First-principles data

Formula & Symmetry & Case & experiment & Method & Remark & Result \\
\hline
tetragonal HfIn3MgZr & I4/mmm & - & - & optB86b-vdW & doubtful: it includes the strain energy of another functional's geometry & formation energy -0.18 eV/atom \\
monoclinic In4N2PSb & Pm & - & - & vdW-DF3-opt1 & - & D(E) averaged from about 0.2 eV below to about 0.2 eV above EF 0.161 states/eV per atom \\
tetragonal As4Cd2GeSn & I-42m & - & - & HSE & - & formation energy -0.14 eV/atom \\
orthorhombic La2NiPtZn4 & Amm2 & - & - & SevenNet-l3i5 (machine-learned potential) & - & Hill shear modulus 17.52 GPa; E_VRH 48.71 GPa; Voigt-Reuss-Hill Poisson ratio ν_VRH 0.390; longitudinal wave speed cL in a polycrystal 3.434 km s⁻¹; polycrystalline transverse sound velocity 1.457 km s⁻¹; θD from elastic constants 180.8 K \\
orthorhombic CoNiTi & Imma & - & - & EAM (force field) & doubtful: the cell and its end members may not have kept one structure & ΔE_mix vs. Fd-3m TiCo2 and Fd-3m TiNi2 0.122 meV per atom \\
TiPtNi2 & P4/mmm & - & - & r2SCAN+SOC & - & D(E) averaged from about 0.2 eV below to about 0.2 eV above EF 0.291 states/eV per atom \\
trigonal AsLaMnO6 & P312 & - & - & r²SCAN & - & atomic volume 12.2 Å^3/atom \\
rhombohedral Al3As3In4P4 & R3m & - & - & r²SCAN & - & formation energy -0.49 eV/atom \\
rhombohedral GaInSSe2 & R3m & - & - & DFT-LDA & - & calculated Eg (direct) 0.413 eV \\
trigonal Na2Se & P-3m1 & - & Na2Se (Fm-3m): volume = 26.31 Å³/atom (diffraction) & r²SCAN & doubtful & atomic volume 29.2 Å^3/atom \\
α-PtTi & - & - & PtTi (Pm-3m): volume = 16.26 Å³/atom (diffraction) & r2SCAN+SOC & - & atomic volume 15.4 Å^3/atom \\
trigonal Cd4Mg2S3Se3 & P3m1 & at 3 GPa & - & GGA-PBEsol & - & lowest q = 0 optical phonon frequency ν_opt (minus sign if imaginary) 20.80 1/cm \\
SrTaF7 & P21/m & - & - & r²SCAN & - & static k value 8.3 \\
hexagonal HfSi & P6_3/mmc & - & - & HSE & - & D(E) averaged from about 0.2 eV below to about 0.2 eV above EF 0.120 states/eV per atom \\
tetragonal In2Se5 & I4/m & - & - & MACE-MPA-0 (machine-learned potential) & - & elastic modulus C44 8.02 GPa; Voigt-Reuss-Hill Poisson ratio ν_VRH 0.156; longitudinal wave speed cL in a polycrystal 2.431 km s⁻¹; polycrystalline transverse sound velocity 1.552 km s⁻¹; θD from elastic constants 162.4 K \\
hexagonal AlC2SnTi4 & P-6m2 & - & - & r²SCAN & - & formation energy -0.83 eV/atom \\